Formula & Symmetry & Case & Theory & Remark & Top optical phonon [cm⁻¹] & lab value \\
\hline
B8 barium oxide & - & +1.2% uniaxial strain along [1-100] & DFT (PBEsol) & without LO-TO splitting & 425 & unstrained BaO (Fm-3m): highest zone-centre phonon = 146 cm⁻¹ (infrared TO mode) \\
InN & F-43m & - & r2SCAN meta-GGA & without LO-TO splitting & 458 & InN (F-43m): highest zone-centre phonon = 457 cm⁻¹ (film, Raman scattering) \\